formula; symmetry; functional; remark; result; observed
monoclinic Ga2 I8 Pb1 U1; #10; r2SCAN+U; -; "lead electric field gradient (Vzz) -7.93 ×10²¹ V/m²; asymmetry parameter of the electric field gradient at Pb 0.46; gallium electric field gradient (Vzz) 3.73 ×10²¹ V/m²; asymmetry parameter of the electric field gradient at Ga 0.25; Ga quadrupolar coupling magnitude 15.4 MHz; Ga NQR frequency ν_NQR (highest line) 7.79 MHz"; -
Tl2Mg2US6; C2/m; r2SCAN+rVV10; -; "uranium electric field gradient (Vzz) 3.36 ×10²¹ V/m²; asymmetry parameter of the electric field gradient at U 0.19"; -
Mg8AuAl2; Immm; DFT (r2SCAN); -; ΔEf -0.12 eV atom⁻¹; -
K2Ca2IrO6; C2/m; r2SCAN shifted to the HSE06 gap; -; "589 nm index of refraction with vibration direction nearly normal to (001) 2.09; index of refraction at 4° to the a-axis for a wavelength of 589 nm 2.23; index of refraction along b at a wavelength of 589 nm 2.35"; -
cubic Co4 Ga1 Y1; #216; DFT (r2SCAN); -; magnetic moment per atom 1.06 μB per atom; Co4 Ga1 Y1 (alloy, P6/mmm): saturation moment per atom 0.7167 μB (4 K, magnetisation to 9 T)
orthorhombic Al1 In3 Sc2; #65; DFT (r2SCAN); -; "reflectance at 450 nm 58 %; reflectance at 550 nm 58 %; reflectance at 633 nm 59 %; reflectance at 650 nm 60 %"; -
Rb4SrBr6; R-3c; hybrid DFT (HSE06); -; calculated energy band gap 5.49 eV; -
cubic Au7 Cu1; #225; DFT (r2SCAN); metallic, and in good metals electrons carry most of the heat; "electronic heat conductivity λe at 300 K by the Wiedemann–Franz–Lorenz law 170 W/m·K; Pugh's ductility index (B/G) 6.60; longitudinal sound velocity 3.24 km/s; shear-wave speed cs 1.15 km/s; average elastic wave velocity vm 1.31 km/s; Debye temperature (ΘD) 152 K; minimum lattice thermal conductivity κ_min 0.47 W/m·K"; -
Ca2CoPtN; P4/mmm; DFT (r2SCAN); -; "nearest-neighbour bond length d(Co–N) 1.76 Å; nearest-neighbour bond length d(Ca–N) 2.49 Å; nearest-neighbour bond length d(Ca–Pt) 3.05 Å"; -
tetragonal Cu1 Ir3 La2 Si4; #115; DFT (r2SCAN); -; "lanthanum electric field gradient (Vzz) 7.42 ×10²¹ V/m²; asymmetry parameter of the electric field gradient at La 0.67; La quadrupolar coupling magnitude 37.0 MHz; La NQR frequency ν_NQR (highest line) 7.55 MHz; copper electric field gradient (Vzz) 2.85 ×10²¹ V/m²; asymmetry parameter of the electric field gradient at Cu 0.00"; -
monoclinic Ag1 Hf1 Sc1; #12; DFT (r2SCAN); -; density of states at the Fermi level with spin-orbit coupling 0.73 per eV per atom; -
C17H12ClNO5; P-1; r2SCAN+rVV10 shifted to the HSE06 gap; -; "lowest photon energy with direct absorption coefficient α_dir ≥ 1 μm⁻¹ 3.80 eV; calculated E_onset − Eg 0.12 eV; lowest photon energy with direct absorption coefficient α_dir ≥ 10 μm⁻¹ 3.83 eV; coefficient of direct absorption for 589 nm light 0.00 per μm; photovoltaic efficiency limit of a 0.5 μm film from direct optical transitions 0.3 %"; -
rhombohedral C2 Ca1 Na2 O6; #148; hybrid DFT (HSE06); -; calculated energy band gap 6.63 eV; -
hexagonal Cu2 Ge1 La2 Si1; #187; DFT (r2SCAN); -; DOS(EF) 0.24 per eV per atom; -
orthorhombic Au2 In1 Mg1; #59; DFT (r2SCAN); -; DOS(EF) 0.27 per eV per atom; -
orthorhombic Ce1 Po3 Yb1; #63; r2SCAN+rVV10; -; "nearest-neighbour bond length d(Yb–Po) 3.04 Å; nearest-neighbour bond length d(Ce–Po) 3.23 Å"; -